At the DFT (r2SCAN) level, BiLu2O6Sb in R3 (ε_biax = +1% in the (0001) plane) (remark: doubtful; without LO-TO splitting) shows a highest optical phonon frequency at Γ of 696 cm⁻¹. At the optPBE-vdW level, Se2TeZn3 in P3m1 (remark: without LO-TO splitting) shows a highest optical phonon frequency at Γ of 213 cm⁻¹. At the PET-OMAD-S (machine-learned potential) level, Au2InSbSn2 in P-4m2 (remark: without LO-TO splitting) shows a highest optical phonon frequency at Γ of 137 cm⁻¹. At the DFT (r2SCAN) level, Ag3BiS4 in I-42m (remark: without LO-TO splitting) shows a highest optical phonon frequency at Γ of 260 cm⁻¹. At the DFT (r2SCAN) level, CaCo3SnGe in P-6m2 (on the lattice of CaRh3SnGe) (remark: doubtful; without LO-TO splitting) shows a highest optical phonon frequency at Γ of 245 cm⁻¹. According to DFT-PBEsol, chalcopyrite As2CdSi ((100) biaxial strain, ε_∥ = +2%, ε_⊥ = 0) (remark: without LO-TO splitting) has a highest optical phonon frequency at Γ of 362 cm⁻¹. At the DFT (r2SCAN) level, TiOsCoGa in F-43m (on the lattice of TiFeCoGa) (remark: without LO-TO splitting) shows a highest optical phonon frequency at Γ of 322 cm⁻¹. At the DFT-PBEsol level, CdTe6Zn5 in P3m1 (same cell size and shape as MgZn5Te6) (remark: without LO-TO splitting) shows a highest optical phonon frequency at Γ of 200 cm⁻¹. At the DFT (r2SCAN) level, CdP2 in I4122 (remark: without LO-TO splitting) shows a highest optical phonon frequency at Γ of 446 cm⁻¹. In the lab, CdP2 (P43212) shows a highest zone-centre phonon of 465.7 cm⁻¹ (single crystal, infrared reflectance). At the DFT (r2SCAN) level, Ge2SeTe in R-3m (remark: without LO-TO splitting) shows a highest optical phonon frequency at Γ of 171 cm⁻¹. According to PET-OMat-S (machine-learned potential), Ni6SbAs in Cmmm (remark: without LO-TO splitting) has a highest optical phonon frequency at Γ of 272 cm⁻¹. According to DFT-PBEsol, Au8Sc2TiZr in I4/mmm (remark: without LO-TO splitting) has a highest optical phonon frequency at Γ of 247 cm⁻¹. At the DFT (r2SCAN) level, Br2CaSr in R-3m (uniaxial [1-100] strain of +3%) (remark: without LO-TO splitting) shows a highest optical phonon frequency at Γ of 148 cm⁻¹. At the DFT-PBEsol level, Sr2CN2BrI in Cm (remark: without LO-TO splitting) shows a highest optical phonon frequency at Γ of 2009 cm⁻¹. At the hybrid DFT (HSE06) level, N3Ta4 in I4/mmm (remark: without LO-TO splitting) shows a highest optical phonon frequency at Γ of 654 cm⁻¹. At the GFN1-xTB (tight binding) level, CGeSi5Sn in Pmm2 (remark: without LO-TO splitting) shows a highest optical phonon frequency at Γ of 600 cm⁻¹. According to MACE-MPA-0 (machine-learned potential), Au2CdGeSSeTe2 in Cm (remark: without LO-TO splitting) has a highest optical phonon frequency at Γ of 265 cm⁻¹. According to HSEsol, CaPt2Ti2 in I4/mmm (same cell size and shape as CaZr2Pt2) (remark: without LO-TO splitting) has a highest optical phonon frequency at Γ of 238 cm⁻¹. According to PET-OMat-S (machine-learned potential), NiCuGa in Amm2 (remark: without LO-TO splitting) has a highest optical phonon frequency at Γ of 304 cm⁻¹. At the DFT (r2SCAN) level, CuHf2NZr in P4/mmm (remark: without LO-TO splitting) shows a highest optical phonon frequency at Γ of 614 cm⁻¹. According to DFT-PBEsol, Ca2O5Sc2 in P4/mmm (remark: without LO-TO splitting) has a highest optical phonon frequency at Γ of 786 cm⁻¹. At the vdW-DF3-opt2 level, O6Ru2Sr in P-31m (+1.5% [1-100]/[0001] shear strain) (remark: without LO-TO splitting) shows a highest optical phonon frequency at Γ of 648 cm⁻¹. When unstrained O6Ru2Sr (layered hexagonal, Ru honeycomb, P-31m) is measured, the highest zone-centre phonon is 632.5 cm⁻¹ (powder, 300 K, polarized Raman). At the DFT-PBEsol level, BrCl2Na in P63/mmc (remark: without LO-TO splitting) shows a highest optical phonon frequency at Γ of 316 cm⁻¹. According to PET-OMAD-S (machine-learned potential), InKS2 in I-4m2 (remark: without LO-TO splitting) has a highest optical phonon frequency at Γ of 297 cm⁻¹. At the MACE-MPA-0 (machine-learned potential) level, AlCaGaSe4 in Ama2 (remark: without LO-TO splitting) shows a highest optical phonon frequency at Γ of 363 cm⁻¹. According to DFT-PBEsol, CaMg2Se3 in Immm (remark: without LO-TO splitting) has a highest optical phonon frequency at Γ of 245 cm⁻¹. At the PET-OMAD-S (machine-learned potential) level, Mo2CoB2 in Immm (+0.5% biaxial strain in the (001) plane) (remark: without LO-TO splitting) shows a highest optical phonon frequency at Γ of 609 cm⁻¹. According to DFT-PBEsol, AlMnSn in Pnma (ε_biax = -1.6% in the (001) plane) (remark: without LO-TO splitting) has a highest optical phonon frequency at Γ of 369 cm⁻¹. At the hybrid DFT (HSE06) level, Cu7Si in Fm-3m (uniaxial [110] strain of +0.5%) (remark: without LO-TO splitting) shows a highest optical phonon frequency at Γ of 269 cm⁻¹. According to rVV10, BaO6SSe in R3 (ε_biax = -0.8% in the (0001) plane) (remark: without LO-TO splitting) has a highest optical phonon frequency at Γ of 1167 cm⁻¹. According to DFT-PBEsol, Ag2BiCl6K in R-3 (remark: without LO-TO splitting) has a highest optical phonon frequency at Γ of 243 cm⁻¹. At the HSE06+D3 level, Br3Hg2I in Cm (at 2 GPa) (remark: without LO-TO splitting) shows a highest optical phonon frequency at Γ of 235 cm⁻¹.